DFT results

r²SCAN gives tetragonal LaScGe [I4/mmm, #139] (remark: the magnetic order is undecided) a highest magnetic moment on any atom of 0.26 μ_B, a saturation magnetization of 0.15 T, a magnitude of the spin polarisation P at the Fermi energy of 61 % and an energetic preference for ferromagnetism over the lowest-lying alternative ordering of 4 meV per magnetic atom.
HSE06 defect energies with mass action predicts that WS2 grown at 600 °C (anion share 0) with Nb at a doping level of 10^19.6 cm⁻³ (remark: in holes, at the solubility limit) has a log₁₀(doping limit/cm⁻³) of 18.41.
RPBE harmonic vibrations predicts that the Pt overlayer on Ir/Ru(0001) (−2% applied strain, 150 °C) has a metal–CO stretching frequency for on-top CO of 494 cm-1.
r²SCAN gives monoclinic K7LiSc8Cl16F16 [C2, #5] a calculated E_gap of 4.80 eV.
r²SCAN predicts that monoclinic Ru4SiP [P2_1/m, #11] has a ρ of 9.69 g cm⁻³, an energy relative to the most stable decomposition products of 25 meV atom⁻¹, a cohesive energy of 5.97 eV/atom and a DOS at the Fermi level of 0.74 per eV per atom.
r²SCAN predicts that orthorhombic Ba2ScAlPo5 [Cmc2_1, #36] has a formation energy from the elements of -1.25 eV/atom.
VASP (PBE, half hole) gives the Si–Si dimer doubly occupied by chlorine (one atom on each side) under an applied strain of +1% a ΔEB(Si 2p) of the left atom of 0.75 eV and a Si(2p) core-electron binding energy shift at the right atom of 0.75 eV.
r²SCAN gives hexagonal CsBa2PtAg5 [P-6m2, #187] a net spin moment of 0.00 μB/atom.
r²SCAN+U predicts that alpha-NaFeO2 [R-3m] has a ρ of 4.33 g cm⁻³. Experiment gives NaFeO2 (phase not stated) a density of 4.05 g/cm³.
r²SCAN+rVV10 gives monoclinic Cs6Pb2O5 [C2/m, #12] a single-particle level of the hole polaron measured from the VBM of 0.90 eV and a self-trapped hole (STH) binding energy of 0.35 eV.
PBE predicts that LaIr3Zn2 [P6/mmm] has a net spin moment of 0.00 μB/atom.
r²SCAN+rVV10 predicts that hexagonal BaGaSi [P-6m2, #187] has an average volume per atom of 26.4 Å3/atom.
r²SCAN+rVV10, averaged at 300 K predicts that monoclinic Ga2O3 has an average hole effective mass of 3.37 m₀.
PBE predicts that the (01-12) surface of La2Ir3Al [R-3m] (another cut) has a work function φ of 3.24 eV.
r²SCAN+rVV10 predicts that rhombohedral BaSrTe2 [R-3m, #166] has an average volume per atom of 40.0 Å3/atom.
Our DFT code (PBEsol) gives Si: the Si(001) surface with 2 C and 1 O added, structure 738af2 an E − E_start of -0.41 eV.
r²SCAN+rVV10 gives rhombohedral LiYS2 [R-3m, #166] a calculated E_gap of 2.30 eV.
learned potential, on a structure that it relaxed and DFT didn't predicts that the rhombohedral Cu3CdZnIn(10-11) surface [R3m, #160] has a CH3 adsorption energy from relaxation with a machine-learned potential of 0.60 eV.
RPBE with the computational hydrogen electrode predicts that the Ag(111)-supported Au layer under an external strain of −2% has a η_ORR of 0.846 V.
PBE gives H3CO–Si(NH)(O)–O–Si–CCH dimers at +1% strain an energy cost of strain and steric crowding of 0.75 eV per dimer.
r²SCAN gives orthorhombic Na2ZrF6 [Pmn2_1, #31] a ρ of 3.58 g cm⁻³, an energy relative to the most stable decomposition products of 14 meV atom⁻¹ and a cohesive energy of 5.09 eV/atom.
r²SCAN gives the rhombohedral Ba4Pd9Ag4(0001) surface [R-3m, #166] a work function φ of 1.69 eV.
HSE06 gives tetragonal Cs3CaCl5 [I4/mcm, #140] a calculated E_gap of 5.51 eV.
r²SCAN gives CsCl-type CoBe a formation energy from the elements of -0.17 eV/atom.
r²SCAN predicts that Ca2ZnSi2O7 [P-421m] has a calculated Eg^dir of 5.02 eV.
HSE06 predicts that orthorhombic RbTlTa2O6 [Imma, #74] has a calculated Eg^dir of 2.34 eV.
VASP (PBEsol) gives CdTe grown at 700 °C (anion share 0.1) with Na at a doping level of 10^17 cm⁻³ a log₁₀ of the hole density in cm⁻³ of 14.61, an acceptor level above the valence band maximum of 0.0498 eV, a log₁₀(compensating charge density/cm⁻³) of 17 and a supersaturation in energy terms of -0.642 eV.
Our DFT code (r²SCAN, Freysoldt) gives Sn in strained Al39Ga9N48 (ε = +1.5%) a depth of the (+/−) level of 0.301 eV, a U parameter of the defect centre of -0.0893 eV and a Franck-Condon ionization energy of 1.46 eV.
r²SCAN+D4 gives AgCuI2 [P3m1] an average volume per atom of 28.4 Å3/atom.
PBE predicts that tetragonal BaScGe [P4/nmm, #129] has a calculated E_gap of 0.00 eV.
r²SCAN predicts that Na4SiO4 [C2/c] has a formation energy from the elements of -2.27 eV/atom. When Na4SiO4 (P-1) is measured, the formation enthalpy is -2100 kJ/mol (298 K, Kubaschewski's thermochemical tables).
PBEsol gives the 1:1:1 H/I/OH-terminated Si(111) surface (ε = −2%) a reaction energy for surface grafting of -0.436 eV per site.